Calculated properties

Crystal	Symmetry	System	Method	Remark	Result	experimental value
Y₅N₃P₂	R3̄m	with the lattice vectors of Sc₅N₃P₂	LDA	-	N(E) within ~0.2 eV of EF 0.235 states/eV per atom	-
IrCoW	Imma	-	vdW-DF-cx	-	N(E) within ~0.2 eV of EF 1.366 states/eV per atom	-
SnPd₂Lu₂	P4/mbm	-	r²SCAN	-	N(E) within ~0.2 eV of EF 0.459 states/eV per atom	-
TiN	Fm-3m	on the lattice of HfN	r²SCAN	-	N(E) within ~0.2 eV of EF 0.554 states/eV per atom; ⟨vF⟩ 5.754 10⁵ m/s	-
GaInNSb	R3m	+0.8% equibiaxial strain in (101̄0)	GGA-PBE	-	N(E) within ~0.2 eV of EF 0.249 states/eV per atom; average in-plane stress (tensile positive) 0.638 GPa	-
BiSnCa₄	P4mm	-	r²SCAN+rVV10	-	N(E) within ~0.2 eV of EF 0.682 states/eV per atom	-
AlFe₃	Fm3̄m	at a pressure of 12 GPa	LAK	-	N(E) within ~0.2 eV of EF 0.823 states/eV per atom; ⟨vF⟩ 3.440 10⁵ m/s; near-EF spin polarization -61.40 %; max. atomic spin moment ms 2.500 μ_B	AlFe3 (Fm-3m) at ambient pressure: ordered moment 1.5 μB (for Fe)
D022 VNi3	I4/mmm	-	GGA-PBEsol	-	N(E) within ~0.2 eV of EF 0.659 states/eV per atom; ⟨vF⟩ 2.744 10⁵ m/s	-
AlIrCoTi	Pmmm	-	GGA-PBE	-	N(E) within ~0.2 eV of EF 0.557 states/eV per atom; ⟨vF⟩ 3.577 10⁵ m/s	-
VN	P6₃/mmc	-2% equibiaxial strain in (0001)	GGA-PBEsol	-	N(E) within ~0.2 eV of EF 0.362 states/eV per atom; ⟨vF⟩ 3.083 10⁵ m/s; strain energy 15.27 meV atom⁻¹; average in-plane stress (tensile positive) -15.17 GPa	-
Hf3TiB4	Cmmm	on the lattice of Hf3TiC4	AM05	-	N(E) within ~0.2 eV of EF 0.466 states/eV per atom	-
PbSiSb₂	R3m	-	SCAN	-	N(E) within ~0.2 eV of EF 0.261 states/eV per atom; ⟨vF⟩ 5.281 10⁵ m/s	-
AlNi₆Pd	P4/mmm	+1.6% equibiaxial strain in (001)	GGA-PBE	-	N(E) within ~0.2 eV of EF 1.283 states/eV per atom; near-EF spin polarization -56.04 %; max. atomic spin moment ms 0.463 μ_B	-
TiAl2	Cmmm	-	AM05	-	N(E) within ~0.2 eV of EF 0.438 states/eV per atom	-
InBNSb	R3m	-	LDA	-	N(E) within ~0.2 eV of EF 0.125 states/eV per atom	-
AlCo₂Mo	P4/mmm	with the lattice vectors of TiCo₂Al	LDA	-	N(E) within ~0.2 eV of EF 1.320 states/eV per atom; ⟨vF⟩ 2.149 10⁵ m/s; near-EF spin polarization 1.21 %; max. atomic spin moment ms 0.759 μ_B	-
AlRuMnTa	F4̄3m	-1% equibiaxial strain in (001)	GGA-PBE	-	N(E) within ~0.2 eV of EF 0.829 states/eV per atom; ⟨vF⟩ 2.119 10⁵ m/s; near-EF spin polarization -87.96 %; max. atomic spin moment ms 0.947 μ_B; strain energy 3.199 meV atom⁻¹; average in-plane stress (tensile positive) -3.737 GPa	-
Ni₄SiGe₃	Pm	+1.6% equibiaxial strain in (010)	GGA-PBE	-	N(E) within ~0.2 eV of EF 0.343 states/eV per atom; average in-plane stress (tensile positive) 1.874 GPa	-
AuInO	Cmme	at a pressure of 12 GPa	PBE+D3	-	N(E) within ~0.2 eV of EF 0.125 states/eV per atom	-
rock-salt LaAs	Fm-3m	+0.5% uniaxial strain along [110]	GGA-PBEsol	doubtful	N(E) within ~0.2 eV of EF 0.116 states/eV per atom	-
SnCd3O4	P3m1	-	LAK	-	N(E) within ~0.2 eV of EF 0.137 states/eV per atom	-
Ru₃GaC	Pm3̄m	with the lattice vectors of ZrRu₃C	r²SCAN	-	N(E) within ~0.2 eV of EF 0.927 states/eV per atom	-
MoPBr	P6̄m2	-	LDA	-	N(E) within ~0.2 eV of EF 1.057 states/eV per atom	-
TiHfSi₄	Amm2	+1% uniaxial strain parallel to [100]	GGA-PBEsol	-	N(E) within ~0.2 eV of EF 0.234 states/eV per atom; strain energy 1.121 meV atom⁻¹; axial stress under uniaxial loading (tensile positive) 2.490 GPa	-
Hg₂CuAuSi₂	F222	-	AM05	-	N(E) within ~0.2 eV of EF 0.360 states/eV per atom	-
Mg₄BaSi₃	P4/mmm	-	LDA	-	N(E) within ~0.2 eV of EF 0.178 states/eV per atom	-
Pd₆SiGe₂	P3	+0.8% equibiaxial strain in (0001)	GGA-PBE	-	N(E) within ~0.2 eV of EF 0.223 states/eV per atom; average in-plane stress (tensile positive) 0.605 GPa	-
PbHgMn₄	P6̄m2	+2.4% equibiaxial strain in (101̄0)	GGA-PBEsol	-	N(E) within ~0.2 eV of EF 0.921 states/eV per atom; near-EF spin polarization 14.30 %; max. atomic spin moment ms 3.497 μ_B; average in-plane stress (tensile positive) 3.376 GPa	-
hexagonal MnSb	-	-	AM05	-	N(E) within ~0.2 eV of EF 0.758 states/eV per atom; ⟨vF⟩ 3.048 10⁵ m/s; near-EF spin polarization -27.15 %; max. atomic spin moment ms 2.874 μ_B	ordered moment 3.3 μB (powder, for Mn, 293 K, form factor extrapolated to H = 0, neutron diffraction)
TiWCN	R3m	-	LDA (VWN)	-	N(E) within ~0.2 eV of EF 0.343 states/eV per atom; ⟨vF⟩ 6.051 10⁵ m/s	-
Al₄Ni₃Pt	R3	-	LDA (VWN)	-	N(E) within ~0.2 eV of EF 0.271 states/eV per atom	-
SnAuCdLi	F4̄3m	with the lattice vectors of LiInAuSn	r²SCAN	-	N(E) within ~0.2 eV of EF 0.257 states/eV per atom	-